First-principles data

ReMoS3Te in P3m1 (external pressure of 6 GPa) was studied in r2SCAN+D3(BJ), where its length of lattice vector a equals 3.147 Å, its c-axis lattice parameter equals 12.29 Å, its density ρ equals 7.970 g cm⁻³, its average nearest-neighbor distance ⟨dNN⟩ equals 2.432 Å, its minimum first-shell distance around Re equals 2.333 Å and its d_max from Re to its first coordination shell equals 2.333 Å.
iron diboride in Pmmn (at the lattice parameters of RuB2) was studied in HSE06, where its lowest optical phonon frequency at Γ (imaginary shown as negative) equals 215.3 cm^-1.
Experiment gives unstrained CsPbBr3 (Pnma) a volume of 39.83 Å³/atom (diffraction). Within ωB97X, cesium lead tribromide in R-3c ((0001) in-plane biaxial strain of +1.5%) is found to have a V/N of 42.0 Å3/atom.
Within AM05, ordered Si2.5Ge0.5C2 in I-4m2 is found to have a ΔHf of 0.02 eV per atom.
Within vdW-DF3-opt1, ordered Ga0.25Al0.75Sb0.75As0.25 in R3m is found to have a V/N of 27.5 Å3/atom.
Within MACE-MPA-0 (machine-learned potential), Nb3Ag2 in I4/mmm is found to have a lowest optical phonon frequency at Γ (imaginary shown as negative) of 94.14 cm^-1.
ordered In1.5Al0.5O3 in P-6m2 was studied in PBEsol, where its G_VRH equals 62.32 GPa, its VRH Young's modulus equals 167.1 GPa, its elastic modulus C11 equals 261.1 GPa, its elastic modulus C12 equals 165.8 GPa and its elastic modulus C13 equals 117.1 GPa.
AuCuSi in F-43m was studied in LDA (remark: without LO-TO splitting), where its highest optical phonon frequency at Γ equals 300 cm^-1.
CdSiPBi in I2_12_12_1 (+2.4% [010] uniaxial strain) was studied in r²SCAN, where its V/N equals 26.9 Å3/atom.
Within r2SCAN+D3(BJ)-ATM, In2ScAlAs4 in R3m is found to have a directionally averaged hole effective mass (harmonic mean) of 0.309 m_0.
ZrAgAl in Amm2 was studied in rev-vdW-DF2, where its electronic DOS in a window of about ±0.4 eV centered on the Fermi energy equals 0.688 states/eV per atom.
BiAsTe3 in P21/m was studied in PET-OMAD-S (machine-learned potential), where its V/N equals 31.7 Å3/atom.
Within r²SCAN, GaAl6Sb7 in R3m (remark: without LO-TO splitting) is found to have a highest optical phonon frequency at Γ of 332 cm^-1.
In experiments on BaZnO2 (P3121), a = 5.927 Å (hexagonal, distorted low-quartz type). barium zinc oxide in P3_121 was studied in r²SCAN, where its length of lattice vector a equals 5.880 Å, its c-axis lattice parameter equals 6.729 Å, its density ρ equals 5.802 g cm⁻³ and its average nearest-neighbor distance ⟨dNN⟩ equals 2.105 Å.
ordered Hf0.5Ti1.5Zn in P4mm was studied in OFR2 (remark: doubtful: it includes the strain energy of another functional's geometry), where its ΔHf equals -0.17 eV per atom.
Within r²SCAN, NiPtF6 in R-3 ((10-10) in-plane biaxial strain of +0.75%) is found to have a lowest optical phonon frequency at Γ (imaginary shown as negative) of 153.3 cm^-1.